DFT results

[PBE] iron gallium antimonide Fe2GaSb (#4), (001)-plane biaxial strain: -1.6%: volume = 14.4 Å³/atom
[PBE] strontium hafnium zirconium oxide Sr3HfZr2O9 (#123): volume = 14.4 Å³/atom
[PBEsol] hafnium tungsten oxide HfWO5 (#6), [001] axis strained uniaxially by +1.2%: volume = 13.7 Å³/atom
[PET-MAD-S 1.6+D3(BJ) (machine-learned potential)] Sr2InTaN4 (C2/m): volume = 13.9 Å³/atom
[PBE] quartz (SiO2) (#154): volume = 13.4 Å³/atom [measured: volume = 12.58 Å³/atom (diffraction)]
[PET-MAD-S 1.6 (machine-learned potential)] InGaScAlO6 (#8), at p = 7.5 GPa: volume = 11.1 Å³/atom
[PET-OMat-S (machine-learned potential)] cesium silver gold chloride Cs2AgAuCl6 (#225): volume = 28.3 Å³/atom [measured: volume = 28.53 Å³/atom (diffraction)]
[PBE] copper zinc hafnium oxide Cu2ZnHfO4 (#164): volume = 13.1 Å³/atom
[Stillinger-Weber (force field)] ordered Cd0.75Zn0.25S (#215), (001)-plane biaxial strain: +1%: volume = 23.8 Å³/atom
[PBEsol] tulameenite (FePt2Cu): volume = 13.4 Å³/atom
[LDA] fcc Ru: volume = 13.1 Å³/atom [measured: Ru (P63/mmc): volume = 13.57 Å³/atom (diffraction)]
[vdW-DF] CuAl4 intermetallic (#68): volume = 18.0 Å³/atom
[PBEsol] CrTiCN (#8), (001)-plane biaxial strain: -1.2%: volume = 8.8 Å³/atom
[MACE-MPA-0 (machine-learned potential)] scandium indium aluminum oxide ScIn2AlO6 (#146), [0001] axis strained uniaxially by +1%: volume = 11.7 Å³/atom
[rVV10] CuH4CoO4 (#2): volume = 8.3 Å³/atom
[PBEsol] ZrGeSi2O8 (#44): volume = 9.6 Å³/atom
[LDA] SiTe2 (#164): volume = 26.2 Å³/atom
[MACE-MPA-0 (machine-learned potential)] silver copper oxide Ag3Cu5O4 (#5): volume = 15.2 Å³/atom
[r2SCAN] LaAg2In (Fm-3m), +3% biaxial strain in the (110) plane: volume = 24.0 Å³/atom [measured: unstrained LaAg2In (Fm-3m): volume = 22.90 Å³/atom (diffraction)]
[revPBE+D3(BJ)] wurtzite CdTe (#186): volume = 33.8 Å³/atom [measured: CdTe (F-43m): volume = 34.01 Å³/atom (diffraction)]
[LDA] Hg5S4Te (I-4m2), +1% biaxial strain in the (100) plane: volume = 26.7 Å³/atom
[PBEsol] AlNi intermetallic (#166): volume = 12.2 Å³/atom [measured: AlNi (Pm-3m): volume = 11.96 Å³/atom (diffraction)]
[LDA] rock-salt LiI, at p = 2 GPa: volume = 22.9 Å³/atom [measured: LiI (Fm-3m) at ambient pressure: volume = 27.00 Å³/atom (diffraction)]
[LDA] manganese iron selenide MnFe5Se6 (#164), (0001)-plane biaxial strain: -1.2%: volume = 13.4 Å³/atom
[PET-OMat-S (machine-learned potential)] Ge2SiN4 (#160), (0001)-plane biaxial strain: -1.5%: volume = 9.3 Å³/atom
[PET-OMat-S (machine-learned potential)] ordered Hg0.25Zn0.75S (#156), (0001)-plane biaxial strain: +1.5%: volume = 22.2 Å³/atom
[PBE] hafnium tungsten zirconium carbide HfWZrC3 (#164), at p = 15 GPa: volume = 11.4 Å³/atom
[PET-OMAD-S (machine-learned potential)] VWCN (R3m): volume = 9.5 Å³/atom
[PBEsol] CuAu-ordered Ga0.5In0.5Sb (#115), at p = 1.5 GPa: volume = 30.6 Å³/atom
[PET-MAD-S 1.6 (machine-learned potential)] SnGeSi2O8 (C2), -3% biaxial strain in the (001) plane: volume = 14.4 Å³/atom
[AM05] Li2TlIn intermetallic (#216): volume = 20.3 Å³/atom
[EAM (force field)] TiWAl4 intermetallic (#38), [001] axis strained uniaxially by -1%: volume = 17.1 Å³/atom